* zinc-blende cadmium telluride (F-43m, cubic): MS2 cell volume per atom 34.2 Å³/atom; vs measured: volume = 34.01 Å³/atom (diffraction)
* TaW2Mo (F-43m): PBEsol (remark: without LO-TO splitting) top zone-centre optical mode 231 cm⁻¹
* rhombohedral NaNbN2 (R-3m, rhombohedral): r2SCAN (remark: doubtful) directional harmonic mean hole mass ⟨1/mh*⟩⁻¹ 0.341 m_e
* hexagonal ordered Zr0.5Hf0.5NbN2 (P-6m2, hexagonal): r2SCAN bulk modulus B0 295 GPa
* trigonal Co2IrAl3 (P-3m1, trigonal): PET-OMAD-S (machine-learned potential) bulk modulus B0 196 GPa
* AuIn2 (Fm-3m), +1% uniaxial strain along [001]: r2SCAN cell volume per atom 23.7 Å³/atom; vs measured: unstrained AuIn2 (Fm-3m): volume = 22.91 Å³/atom (diffraction)
* Cd4SeS3 (P-43m): PBEsol E_f -0.60 eV per atom
* w-boron nitride (P63mc, hexagonal), -1.2% (10-10) biaxial strain: LDA calculated energy band gap 4.88 eV; vs measured: unstrained BN (hexagonal, P63/mmc): band gap = 6.0 eV